First-principles data

Crystal	Space group	Case	Functional	Remark	V/N [A^3/atom]	experimental value
Ca2Pd3Ga	R-3m, rhombohedral	-	HSE06	-	19	-
Cu5Al4	I4/mmm, tetragonal	uniaxial [100] strain of -1%	EAM (force field)	-	13	-
CuO2F	C2221, orthorhombic	-	r2SCAN+D3(BJ)	-	10	-
VCrGaC	P-3m1, trigonal	-	r2SCAN	-	11	-
VSiSe	P4/nmm, tetragonal	-	r2SCAN+rVV10	-	17	-
tetragonal silver gallium disulfide	-	-	PET-OMat-S (machine-learned potential)	-	22	volume = 21.15 Å³/atom (diffraction)
Ni5CdAs	P4/mmm, tetragonal	-	PBEsol	-	13	-
Sc2CuAgO4	C2/m, monoclinic	external pressure of 1.5 GPa	PET-MAD-S 1.6 (machine-learned potential)	-	13	-
CrAuPd6	P4/mmm	-	MACE-MPA-0 (machine-learned potential)	not the ground state	16	-
Hf2Sn3S6Se4	P3m1, trigonal	external pressure of 3 GPa	rev-vdW-DF2	-	22	-
AgAu5In4Sb4	P-1, triclinic	external pressure of 3 GPa	BEEF-vdW	-	25	-
Sc2ZrIn	P4/mmm	-	WC	-	22	-
La2HfRh4Sn3	P-4m2, tetragonal	-	PET-MAD-S 1.6 (machine-learned potential)	-	22	-
Ni3Sb2	Ibam, orthorhombic	-1% isotropic strain within the (001) plane	PBEsol	-	15	-
HgBe4Se2Te3	R3m, rhombohedral	-	r2SCAN	-	23	-
platinous oxide (PtO)	P42/m, tetragonal	-	r2SCAN	-	12	PtO (P42/mmc): volume = 12.34 Å³/atom (diffraction)